First-principles data

| Compound | Space group | System | Theory | Remark | Result | experiment |
|---|---|---|---|---|---|---|
| barium lanthanum niobium oxide (Ba2LaNbO6) | C2/m | -1.2% equibiaxial strain in (001) | GGA-PBEsol | - | lattice constant a 10.31 Å; lattice constant b 5.967 Å; c lattice constant 6.154 Å; mass per unit volume 6.399 g/cm3; mean nearest-neighbour (NN) spacing 2.169 Å; d_min(Ba–first shell) 2.677 Å | - |
| LaAgSTe | P2_1/c | +0.8% equibiaxial strain in (010) | DFT-LDA | - | computed bandgap 0.5 eV | - |
| HfSn3S3Se5 | Pm | -0.75% equibiaxial strain in (001) | PBE+D3(BJ) | - | mean atomic volume 24 Å^3/atom | - |
| yttrium cobalt oxide (YCoO3) | R3c | - | PBEsol+U | - | computed minimum direct band gap 1.337 eV | - |
| ordered MoS0.5Se1.5 | - | isolated sheet, uniaxial strain of +3% parallel to the shortest primitive vector | HSE06@PBE | doubtful | E_vac − E_VBM 5.4 eV | - |
| RuSb4 | P21/c | - | PW91 | - | computed bandgap 0.0 eV | - |
| magnesium cadmium telluride (MgCd5Te6) | P3m1 | - | PET-OMAD-S+D3(BJ) (machine-learned potential) | - | mean atomic volume 33 Å^3/atom | - |
| Co2PAs2Cl | P2_1 | shear strain of +2.4% between the [001] and [010] directions | GGA-PBEsol | doubtful: the average over energy may be far from the value at the Fermi level itself, and can even change the other way | average DOS within approximately ±0.4 eV of the Fermi level 0.356 states/eV per atom | - |
| TiO2 (anatase) | - | uniaxially strained by -1.5% along [001] | GFN1-xTB (tight binding) | - | wavenumber of the lowest-lying optical phonon at the Brillouin zone centre (negative if imaginary) -32.41 cm-1 | - |
| copper cobalt bismuth oxide (CuCo2BiO4) | C2/m | under 10 GPa | GGA-PBEsol | doubtful | average DOS within approximately ±0.2 eV of the Fermi level 0.325 states/eV per atom | - |
| Mo2WN3 | P-6m2 | - | r²SCAN | - | average DOS within approximately ±0.2 eV of the Fermi level 0.547 states/eV per atom | - |
| ordered Na0.5Li0.5NbO3 | R3 | under 4 GPa | PET-OMAD-S (machine-learned potential) | - | mean atomic volume 11 Å^3/atom | - |
| I2O5 | P2_1/c | +3% equibiaxial strain in (010) | MACE-MPA-0 (machine-learned potential) | - | strain energy 3.958 meV/atom; ⟨σ∥⟩ (tension positive) 1.132 GPa | - |
| ZrSi2N4 | P2_1/m | - | GFN1-xTB (tight binding) | - | computed minimum direct band gap 1.348 eV | - |
| Fe2Co3Ga intermetallic | P4/mmm | - | PET-OMat-S (machine-learned potential) | - | mean atomic volume 12 Å^3/atom | - |
| ordered HfS1.75Se0.25 | Pm | - | DFT-LDA | doubtful: it includes the strain energy of another functional's geometry | ΔEf -1.6 eV atom⁻¹ | - |
| Cr3Ga | Pm-3n | - | GGA-PBEsol | - | mass per unit volume 8.037 g/cm3; mean nearest-neighbour (NN) spacing 2.334 Å; lattice constant a 4.535 Å; mean distance between the gallium site and the 12 closest atoms 2.535 Å | a = 4.65 Å (A15) |
| LuYSc2O6 | P4/mmm | on the lattice of LuYAl2O6 | AM05 | - | computed bandgap 2.2 eV | - |
| zirconium platinum selenide (ZrPtSe4) | P2/c | -1% equibiaxial strain in (100) | PBE+D3(BJ) | without LO-TO splitting | top zone-centre optical mode 262 cm-1 | - |
| Ga4N3Cl3 | - | isolated sheet, uniaxial strain of -2% parallel to the shortest primitive vector | PBE+D3(BJ) | - | conduction-band effective mass 0.40 mₑ | - |
| Ta | Im-3m | - | GGA-PBEsol | - | average DOS within approximately ±0.2 eV of the Fermi level 1.309 states/eV per atom; average electron speed at the Fermi level 6.097 10⁵ m/s; Hill-averaged shear modulus GH 71.50 GPa; Hill Young's modulus EH 192.4 GPa; elastic stiffness c11 288.9 GPa; elastic stiffness c12 166.8 GPa | shear modulus = 69 GPa (annealed), Young's modulus = 186 GPa (wire), C11 = 267 GPa (bcc), C12 = 157 GPa (bcc, single crystal, 300 K, adiabatic) |
| rhombohedral BiFeO3 | R3c | - | PET-OMat-S (machine-learned potential) | not the ground state | mean atomic volume 13 Å^3/atom | volume = 12.36 Å³/atom (296 K, diffraction) |
| Fe3Co2Ni7 intermetallic | Pmm2 | - | MACE-MPA-0 (machine-learned potential) | - | ΔEf -0.1 eV atom⁻¹ | - |
| YInSc2O6 | R32 | - | GGA-PBEsol | - | harmonic mean of the directional hole effective masses 0.703 mₑ | - |